Computed values

| crystal | space group | case | theory | remark | result | measured |
|---|---|---|---|---|---|---|
| GdN | Fm-3m | - | DFT-r2SCAN | - | E_form -1.78 eV per atom | formation enthalpy -331 kJ/mol (rock salt) |
| Sc4InN3 | P63/mmc, No. 194 | (10-10) surface | DFT-r2SCAN | - | surface formation energy 1.47 J/m² | - |
| TaTe2I2 | C2/m, No. 12 | (100) surface | r2SCAN+rVV10 | - | surface formation energy 0.19 J/m² | - |
| Ac2CuO4 | I4/mmm, No. 139 | - | DFT-r2SCAN | - | calculated direct band gap 0.94 eV | - |
| Sn16HTe16 | I4mm, No. 107 | without spin polarization | DFT-r2SCAN | - | E_form -0.22 eV per atom | - |
| Pt3Te8 | P-3m1, No. 164 | - | DFT-r2SCAN | - | calculated band gap 0.00 eV | - |
| Ca2CoAlCr2O8 | P21/c | - | DFT-r2SCAN | - | bulk modulus 196 GPa | - |
| SrCo2Ga5 | Immm, No. 71 | - | DFT-r2SCAN | - | atomic volume 17.4 Å³ per atom | - |
| MoTe2 | P63/mmc, No. 194 | (0001) surface, against: TiO2 | r2SCAN+rVV10 | - | VBM depth below vacuum (semi-local functional) 4.70 eV; semi-local DFT electron affinity (EA) 4.08 eV | ionisation energy 4.9 eV ((0001) face, photoemission); MoTe2 (P63/mmc): electron affinity 4.14 eV (film, 5.6 nm, UPS valence edge combined with the Tauc gap) |
| Al5SbSi2Te4 | C2/m | - | r2SCAN+D4 | - | modulus of elasticity in shear 18 GPa; tensile modulus 45 GPa | - |
| B8 AlAs | - | (21-30) surface | DFT-r2SCAN | - | vacuum work function 5.38 eV | - |
| YAc2V2N6 | I4/mmm, No. 139 | - | DFT-r2SCAN | - | modulus of elasticity in shear 80 GPa; tensile modulus 206 GPa | - |
| RbAgCuVTe4 | Ama2 | - | DFT-r2SCAN | - | net magnetic moment μ 0.00 μ_B/atom | - |
| CaTi4Sn3O12 | P-1, No. 2 | - | DFT-r2SCAN | - | net magnetic moment μ 0.00 μ_B/atom | - |
| Cu15V9O32 | C2/m, No. 12 | - | DFT-r2SCAN | - | net magnetic moment μ 0.07 μ_B/atom | - |
| NaLa4As2Te3 | R-3m, No. 166 | - | DFT-r2SCAN | - | theoretical density 5.68 g/cc; energy relative to competing phases 20 meV/atom; cohesive energy (E_coh) 4.72 eV per atom; density of states at the Fermi energy 0.29 per eV per atom | - |
| Ta5Zn | P21/m, No. 11 | - | DFT-r2SCAN | - | bulk modulus 184 GPa | - |
| Si16C15N | Pm, No. 6 | - | DFT-r2SCAN | - | clamped-ion permittivity ε_∞ computed with the r2SCAN functional 6.85 | - |
| MnFe3GeTe2Br2 | P3m1, No. 156 | - | DFT-r2SCAN | - | atomic volume 23.8 Å³ per atom | - |
| SrPdAs | P63/mmc, No. 194 | (10-12) surface | DFT-r2SCAN | on (10−12), next to Pd and Sr | E_ads(dissociated H2, adjacent fragments, r2SCAN) -0.32 eV | - |
| TaPtAl | F-43m, No. 216 | neutral vacant Pt site, μ_Pt at the Pt-rich limit | DFT-r2SCAN | - | defect formation enthalpy ΔH_f 5.65 eV | - |
| LaAcN2 | R-3m, No. 166 | - | r2SCAN+rVV10 | - | theoretical density 8.30 g/cc; energy relative to competing phases 18 meV/atom; cohesive energy (E_coh) 5.87 eV per atom | - |
| NaLi2BO3 | P21/m, No. 11 | - | DFT-HSE06 | - | calculated direct band gap 6.59 eV | - |
| CsNaMnAs2O6 | P21, No. 4 | neutral vacant O site | r2SCAN+U | - | net magnetic moment of the vacancy supercell relative to the pristine supercell 0.00 μ_B | - |